At the GFN1-xTB (tight binding) level, orthorhombic ordered W0.5Mo0.5S2 (Pmma) (remark: doubtful: it relaxed to a cell whose proportions differ from the given one's by over 8%) shows a computed widest gap near the Fermi level of 1.484 eV and a computed gap between filled and empty levels of 1.484 eV. Measurements on W0.5Mo0.5S2 (alloy, P63/mmc) find a band gap of 1.4 eV (photoluminescence at ambient conditions).
At the HSE03 level, a neutral V_Cl center (next to 1 Cd and 2 Mg) in a sheet of ordered Mg0.5Cd0.5Cl2 (24-site supercell) shows a computed widest gap near the Fermi level of 3.203 eV, a computed gap between filled and empty levels of 1.157 eV, a net spin moment of the cell of 1 μB and a largest spin moment on one atom of 0.256 μB.
At the HSE06 level, an As_S center (site 2 of 4) in trigonal ordered In0.25Ga0.75S (P3m1) (substituted fraction x = 1/16) shows a computed widest gap near the Fermi level of 1.256 eV, a computed gap between filled and empty levels of 0.078 eV, a net spin moment of the cell of 0.998 μB and a largest spin moment on one atom of 0.215 μB.
At the HSE06 level, a neutral Zr_Ti center in orthorhombic Ba3ZrTi2O9 (Amm2) (30-site supercell) shows a computed widest gap near the Fermi level of 3.936 eV and a computed gap between filled and empty levels of 3.936 eV.
According to HSE06, In2AlP2Sb (Imm2) has a computed widest gap near the Fermi level of 1.024 eV and a computed gap between filled and empty levels of 1.024 eV.
At the LDA level, a N_O center (3-fold site) in manganite (HMnO2) (substituted fraction x = 1/16) (remark: doubtful) shows a computed widest gap near the Fermi level of 0.225 eV.
At the PBEsol level, an O_S center in rhombohedral LiScS2 (R-3m) (substituted fraction x = 1/26) shows a computed widest gap near the Fermi level of 1.435 eV and a computed gap between filled and empty levels of 1.435 eV.
At the PBE level, a neutral Al_P center (next to 4 Ga) in orthorhombic ordered Ga0.75Al0.25P (Pmm2) (32-site supercell) (remark: doubtful: the moment doesn't fit the electron count, so bands are partly filled on this k-mesh) shows a computed widest gap near the Fermi level of 0.792 eV and a computed gap between filled and empty levels of 0.000 eV.